Compound & Space group & Method & Remark & Enthalpy of formation [eV/atom] & experiment \\
\hline
monoclinic chromium fluoride (CrF$_2$) & #14 & LDA & - & -2.18 & formation enthalpy -778 kJ/mol (298 K) \\
AlNb$_4$C$_3$ MAX phase & - & SCAN & - & -0.63 & - \\
tetragonal TiLi$_2$GeO$_5$ & #129 & LDA & - & -2.62 & - \\
rocksalt BaTe & #225 & r2SCAN & - & -2.10 & formation enthalpy -269.6 kJ/mol \\
CsCl-type AlFe & - & revTPSS & - & -0.29 & formation enthalpy -12.2 kcal/mol (B2) \\
2H-ZnS & - & r2SCAN & - & -0.98 & ZnS (phase not stated): formation enthalpy -202.9 kJ/mol (298 K) \\
orthorhombic CdCs$_2$Ge$_3$S$_8$ & #19 & PBE & - & -0.72 & - \\
Fe2MnGa & Fm-3m & r2SCAN & - & -0.05 & - \\
zinc-blende CdS & F-43m & vdW-DF2 & - & -0.71 & formation enthalpy -147.6 kJ/mol (powder, 298 K, oxide melt drop solution calorimetry) \\
BaIn2O4 & P21/c & vdW-DF-cx & - & -2.02 & - \\
monoclinic rubidium gold iodide (RbAuI$_3$) & #12 & RPBE & it relaxed far from the starting structure & -0.71 & - \\
cubic Cd$_4$As$_2$I$_3$ & #205 & rVV10 & - & -0.35 & - \\
Pd(IO3)2 & Pbca & PBE+D3 & - & -0.30 & - \\
orthorhombic potassium copper niobium sulfide (K$_2$CuNbS$_4$) & #70 & r²SCAN+D4 & - & -1.22 & - \\
cubic Laves phase Al$_2$Gd & - & LAK & - & -0.54 & - \\
hexagonal ytterbium silver germanide (YbAgGe) & #189 & revPBE+D3 & - & -0.56 & - \\
monoclinic In$_2$Na$_2$SiS$_6$ & #9 & SCAN & - & -1.02 & - \\
hexagonal Y$_5$Pb$_3$ intermetallic & #193 & MACE-MPA-0 (a learned potential that was trained on PBE), at its own relaxed structure and not DFT's & - & -0.59 & formation enthalpy -518.4 kJ/mol, or -0.6716 eV/atom (high-temperature direct synthesis calorimetry) \\
anduoite (RuAs$_2$) & - & vdW-DF3-opt2 & - & -0.37 & - \\
perovskite MgKF$_3$ & #221 & PBE0 & - & -3.43 & - \\
trigonal Bi$_4$GeTe$_7$ & #164 & revPBE+D3 & - & -0.21 & formation enthalpy -191 kJ/mol (quantitative DTA) \\
monoclinic beryllium aluminum oxide (BeAl$_6$O$_{10}$) & #14 & PET-OMATPES (a learned potential that was trained on r²SCAN), at its own relaxed structure and not DFT's & - & -3.29 & BeAl6O10 (phase not stated): formation enthalpy -1344.9 kcal/mol, or -3.4306 eV/atom (298 K) \\
RbCuZrS3 & Cmcm & RPBE & - & -1.22 & - \\
YGa & Cmcm & PBEsol & - & -0.70 & formation enthalpy -140 kJ/mol (powder, high-temperature direct synthesis calorimetry) \\